| Crystal | Space group | Case | Theory | Remark | Bulk modulus [GPa] | experimental value |
|---|---|---|---|---|---|---|
| SrTl<sub>2</sub>Se<sub>2</sub>O<sub>8</sub> | R-3m | - | DFT (PBEsol) | - | 36 | - |
| Nb2WReSe8 | Pmm2 | - | r2SCAN+rVV10 | - | 48 | - |
| Ni2B | P63/mmc | - | DFT (PBEsol) | - | 228 | Ni2B (I4/mcm): bulk modulus = 236.8 GPa (powder, high-pressure X-ray diffraction) |
| In<sub>6</sub>P<sub>4</sub>AsSb | P3m1 | - | PET-MAD-S 1.6 (machine-learned potential) | - | 59 | - |
| tetragonal lead tungsten oxide | - | - | PET-OMat-S (machine-learned potential) | - | 66 | bulk modulus = 66 GPa (powder, equation of state fitted to measured pressure-volume data) |
| TiIr<sub>3</sub>Ga<sub>2</sub> | P4/mmm | at 5 GPa | DFT (PBEsol) | - | 271 | - |
| CaAuAg<sub>3</sub> | I4mm | lattice fixed to that of CaAuCd<sub>3</sub> | MACE-MPA-0 (machine-learned potential) | - | 27 | - |
| Ta<sub>6</sub>IrRh | Pm-3 | - | DFT (PBEsol) | - | 252 | - |
| hafnium zirconate | Cmmm | - | DFT (PBEsol) | - | 220 | - |
| hafnium monosulfide | P6<sub>3</sub>/mmc | - | r2SCAN meta-GGA | - | 158 | - |
| Al<sub>3</sub>Ga | Pm-3m | - | DFT (PBEsol) | - | 75 | - |
| Sr<sub>2</sub>ZnPBi | P2<sub>1</sub>/m | - | MACE-MPA-0 (machine-learned potential) | - | 31 | - |
| lutetium oxide fluoride | R-3m | - | r2SCAN meta-GGA | - | 160 | - |
| Co5Ga3 | Cmmm | - | PET-OMat-S (machine-learned potential) | - | 172 | - |
| MgLa2SiO6 | R-3 | - | DFT (PBEsol) | - | 178 | - |
| YPt<sub>2</sub>Ge<sub>2</sub> | P4/nmm | - | PET-OMat-S (machine-learned potential) | doubtful: it relaxed to a cell whose proportions differ from the given one's by over 8% | 126 | - |
| V<sub>5</sub>Mo | P-3m1 | - | DFT (PBEsol) | - | 211 | - |
| Li<sub>3</sub>AgLu<sub>4</sub>Se<sub>8</sub> | P-3m1 | - | DFT (PBEsol) | - | 52 | - |
| Ni<sub>4</sub>Ag<sub>5</sub> | I4/mmm | - | DFT (PBEsol) | - | 148 | - |
| Pb<sub>2</sub>FeH<sub>6</sub> | Fm-3m | - | PET-OMat-S (machine-learned potential) | - | 52 | - |
| aluminium diboride | P6/mmm | - | vdW-DF2 | - | 162 | bulk modulus = 170 GPa |
| CsKNa<sub>2</sub>Te<sub>2</sub> | I-4m2 | - | MACE-MPA-0 (machine-learned potential) | - | 16 | - |
| Ti<sub>3</sub>Mn<sub>5</sub>Co<sub>3</sub>Zn | P3m1 | - | SevenNet-l3i5 (machine-learned potential) | - | 179 | - |
| strontium monoxide | P6<sub>3</sub>/mmc | - | optB88-vdW | doubtful | 75 | SrO (NaCl type, Fm-3m): bulk modulus = 91 GPa (mean cation polyhedral modulus, equals crystal's by symmetry) |
| NiCu4 | P42/m | - | MACE-MPA-0 (machine-learned potential) | - | 140 | - |
| orthorhombic Cd3SSeTe | #44 | - | Stillinger-Weber (force field) | - | 50 | - |
| Y5As4Te | Immm | - | PET-OMat-S (machine-learned potential) | - | 71 | - |
| Au<sub>15</sub>AgSn<sub>4</sub> | P4/mmm | - | DFT (PBEsol) | - | 132 | - |
| Y2S2Se | Immm | - | PET-OMAD-S+D3(BJ) (machine-learned potential) | - | 50 | - |
| K<sub>2</sub>HgSnSe<sub>4</sub> | I-42m | - | DFT (PBEsol) | - | 22 | - |
| Au<sub>8</sub>Sn<sub>3</sub> | C2/m | - | DFT (PBEsol) | - | 113 | - |
| LaCu5 | F-43m | - | DFT (PBEsol) | - | 114 | - |